Simulation summary

Na3CoP2O8 (C2/c) | PBE+U | E_form: -2.39 eV per atom
NW (No. 194) | DFT (PBEsol) | E_form: -0.03 eV per atom; vs experimental value: NW (δ, WC-type, P-6m2): formation enthalpy -24.5 kJ/mol (298 K)
Cs6I4O (No. 167) | PBEsol+D3(BJ) (remark: doubtful: it includes the strain energy of another functional's geometry) | E_form: -1.68 eV per atom
ordered Mg0.25Cd0.25Zn0.5Te (No. 8) | PW91 (remark: doubtful: it includes the strain energy of another functional's geometry) | E_form: -0.55 eV per atom
TiSnSe4 (P3m1), P3m1 order with 50% unlike pairs | rVV10 | E_form: -0.63 eV per atom
WZ AlAs | DFT (r2SCAN) | E_form: -0.63 eV per atom; vs experimental value: AlAs (F-43m): formation enthalpy -27.8 kcal/mol (298 K)
As4LaPd4Sr (No. 12) | DFT (PBEsol) | E_form: -0.87 eV per atom
Mo2NbS8W (No. 25) | vdW-DF-C09 (remark: doubtful: it includes the strain energy of another functional's geometry) | E_form: -1.20 eV per atom
GeRh (No. 221) | DFT (PBEsol) (remark: doubtful: it includes the strain energy of another functional's geometry) | E_form: -0.33 eV per atom; vs experimental value: GeRh (Pnma): formation enthalpy -113.8 kJ/mol (direct synthesis calorimetry)
hexagonal O3W (No. 191) | DFT (PBE) | E_form: -2.13 eV per atom; vs experimental value: O3W (monoclinic, P21/c): formation enthalpy -842.7 kJ/mol, or -2.184 eV/atom (298 K)
AsBiTe2 (No. 156) | PBE+D3 (remark: doubtful: it includes the strain energy of another functional's geometry) | E_form: -0.08 eV per atom
In3N7Sc4 (No. 166), R-3m-ordered, unlike-pair fraction 14% | WC | E_form: -1.32 eV per atom